crystal; symmetry; case; theory; remark; result; experimental value
cubic perovskite potassium trifluoronickelate; -; -; PBEsol+U; "not the ground state; without LO-TO splitting"; highest Γ-point phonon frequency 465 cm^-1; highest zone-centre phonon 447.5 cm⁻¹ (infrared reflectivity fit)
trigonal CrWN2; No. 164; -; WC; doubtful; electronic density of states near the Fermi level (within about 0.4 eV) 0.569 states/eV per atom; -
monoclinic Li2TaNbO6; No. 5; +2.4% axial strain in the [010] direction; DFT-PBEsol; -; V/N 12.1 Å^3/atom; -
trigonal ReSSe; No. 164; +2% biaxial strain parallel to (0001), zero out-of-plane strain; PBE+D3(BJ); -; "electronic density of states near the Fermi level (within about 0.2 eV) 0.714 states/eV per atom; average of the two in-plane principal stresses (tension taken as positive) 2.243 GPa"; -
monoclinic Zn5MnSe2Te4; No. 8; -; MACE-MPA-0 (machine-learned potential); -; min. optical phonon freq. at Γ (imag. as negative) 45.65 cm^-1; -
monoclinic RbNaH2O2; No. 6; +1% (001) biaxial strain; DFT-r2SCAN; -; "elastic strain energy 0.457 meV atom⁻¹; average of the two in-plane principal stresses (tension taken as positive) 0.442 GPa"; -
rhombohedral yttrium(III) fluoride; No. 167; -; RPBE; doubtful; ΔE relative to Pm-3m 0.08 meV atom⁻¹; -
rhombohedral CoPt2Fe; No. 166; -; SCAN; -; calculated bandgap energy 0.00 eV; -
monoclinic Ge2Bi2Te5; No. 8; -; PET-OMAD-S (machine-learned potential); -; enthalpy of formation -0.11 eV per atom; Ge2Bi2Te5 (P-3m1): formation enthalpy -210 kJ/mol (powder, 298 K, EMF of concentration cells)
orthorhombic CsFeS2; No. 71; +3% (001) biaxial strain; DFT-r2SCAN; -; calculated bandgap energy 1.35 eV; -
Ti3VO8; Cm; -3% biaxial strain in the (001) plane; DFT (LDA); -; maximum local spin moment 0.926 Bohr magnetons; -
orthorhombic MoFeB2; No. 26; +2% (100) biaxial strain; DFT-PBEsol; -; "length of lattice vector a 2.931 Å; lattice constant b 4.413 Å; c 5.782 Å; crystal density 7.699 g cm⁻³; mean nearest-neighbour distance 1.993 Å; d_min(Mo–first shell) 2.269 Å"; -
monoclinic ordered Ge0.75Si0.25; No. 12; +3% axial strain in the [001] direction; DFT-PBE; -; min. optical phonon freq. at Γ (imag. as negative) 62.01 cm^-1; -
tetragonal LaPdGa6; No. 123; -; DFT-PBE; -; "length of lattice vector a 4.432 Å; c 7.998 Å; crystal density 7.016 g cm⁻³; mean nearest-neighbour distance 2.656 Å"; a = 4.376, c = 7.923 Å (single crystal, single-crystal X-ray diffraction)
monoclinic ordered Ge1.5Si1.5N4; No. 9; -0.5% (100) biaxial strain; HSE06@PBE; -; calculated direct band gap 5.020 eV; -
monoclinic Zn5Cu3O8; No. 8; at 1 gigapascals; rev-vdW-DF2; doubtful; electronic density of states near the Fermi level (within about 0.4 eV) 0.525 states/eV per atom; -
CdRh2O4; Fd-3m; -; DFT-PBE; without LO-TO splitting; highest Γ-point phonon frequency 584 cm^-1; -
cubic Hf3SiO8; No. 215; -; DFT-r2SCAN; -; V/N 10.3 Å^3/atom; -
α-tin(II) oxide; No. 129; -1% (001) biaxial strain; rVV10; -; calculated bandgap energy 0.26 eV; unstrained SnO (P4/nmm): band gap 0.7 eV (indirect, optical absorption)
orthorhombic Hf2ZrTiO8; No. 25; -2% (001) biaxial strain; DFT-PBE; -; "length of lattice vector a 3.891 Å; lattice constant b 6.240 Å; c 9.820 Å; crystal density 4.346 g cm⁻³; mean nearest-neighbour distance 1.935 Å; d_min(Zr–first shell) 1.959 Å"; -
orthorhombic ferric niobate; No. 65; in the ferromagnetic phase; WC; -; V/N 11.0 Å^3/atom; FeNbO4 (P2/c): volume 10.82 Å³/atom (diffraction)
hexagonal Ta2Hf2CN3; No. 187; with the lattice vectors of Ta2Nb2CN3; PW91; doubtful; electronic density of states near the Fermi level (within about 0.2 eV) 0.328 states/eV per atom; -
tetragonal ordered Hf0.5Zr0.5O2; No. 115; -; DFT-PBEsol; -; "length of lattice vector a 3.567 Å; c 5.160 Å; crystal density 8.442 g cm⁻³; mean nearest-neighbour distance 2.062 Å; d_min(O–first shell) 2.057 Å; maximum first-shell O–neighbour separation r_max 2.066 Å"; -
AlNbO4; I-4m2; -; DFT-r2SCAN; doubtful; conduction-band effective mass 0.58 m0; -